DFT results

GeBi2Se4 in R3m / r²SCAN+rVV10 / theoretical minimum direct band gap: 0.389 eV
Ir5Pt3 in P4/mmm / PBEsol (remark: without LO-TO splitting) / top zone-centre optical mode: 201 cm⁻¹
MgSnSe2 in R-3m / PBEsol / unit-cell parameter a: 4.049 angstrom / lattice constant c: 19.98 angstrom / crystal density: 5.287 g/cc / average nearest-neighbour interatomic distance: 2.821 angstrom
GeS2 in P63/mmc / r²SCAN+D3(BJ) / crystal density: 4.069 g/cc / average nearest-neighbour interatomic distance: 2.467 angstrom / unit-cell parameter a: 3.380 angstrom / minimum distance from Ge to any other atom: 2.467 angstrom; vs measured: GeS2 (orthorhombic, Fdd2): density 3.01 g/cm³ (298 K)
copper germanium sulphide (Cu2GeS3) in Imm2, -1.5% uniaxial strain parallel to [010] / HSE06 / strain energy per atom: 1.335 meV per atom / uniaxial tensile stress (negative in compression): -1.537 GPa
magnesium gallium sulfide (MgGa2S4) in P-42m / PBEsol / average volume per atom: 21.5 Å³ per atom; vs measured: MgGa2S4 (C2/c): volume 20.81 Å³/atom (diffraction)
CuPt-ordered InAlP2 in R3m, +2% uniaxial strain parallel to [0001] / r2SCAN / strain energy per atom: 3.857 meV per atom / uniaxial tensile stress (negative in compression): 2.721 GPa
PdRh2 in I4/mmm / r2SCAN / basal-plane ρλ: 3.748 10⁻¹⁶ Ω m² / out-of-plane (c-axis) ρλ product: 4.750 10⁻¹⁶ Ω m²
Ga5N3As2 in R3m, -2% biaxial strain parallel to (10-10) / HSE06 / average volume per atom: 15.1 Å³ per atom
Ba2SrAu in P4/mmm / PBEsol / bulk modulus B: 19 GPa
Ba4ZnO5 in I4 / HSE06+BSE / refractive index at λ = 589 nm from the Bethe–Salpeter equation: 2.111
HfRhPtGa in I-4m2 / r2SCAN / ΔEf: -0.98 eV per atom
pyrite-type GeN2 in Pa-3 / r2SCAN (remark: without LO-TO splitting) / top zone-centre optical mode: 984 cm⁻¹
InAg2Sb in R-3m / PBEsol (remark: without LO-TO splitting) / top zone-centre optical mode: 133 cm⁻¹
VIr in I41/amd / r²SCAN-L / ΔEf: -0.45 eV per atom
Pt5InP in P4/mmm / LDA (remark: without LO-TO splitting) / top zone-centre optical mode: 364 cm⁻¹